First-principles data

eta6-Cu5Sn4 in C2; MS2; atomic volume: 17 Å³/atom
AuSiP in R3m; r²SCAN+rVV10; atomic volume: 20 Å³/atom
zinc-blende SnGe; r²SCAN; atomic volume: 29 Å³/atom
Ba7W4O19 in C2/m; HSE06; atomic volume: 15 Å³/atom
B1 thorium monocarbide; r²SCAN; atomic volume: 19 Å³/atom
Sc2InAl2 in Cmmm; r²SCAN; atomic volume: 20 Å³/atom
Mg6TeS5 in C2/m; HSE06; atomic volume: 19 Å³/atom
zircon-type holmium orthoarsenate; r²SCAN+rVV10; atomic volume: 13 Å³/atom
MgCu2Ga3 in Immm; r²SCAN; atomic volume: 16 Å³/atom
orthorhombic germanium monoselenide; r²SCAN+D4; atomic volume: 24 Å³/atom; vs experiment: volume = 22.57 Å³/atom (diffraction)
Hf2TiO6 in C2/c; r²SCAN; atomic volume: 11 Å³/atom
titanium diantimonide in I4/mcm; r²SCAN; atomic volume: 22 Å³/atom; vs experiment: volume = 21.42 Å³/atom (293 K, diffraction)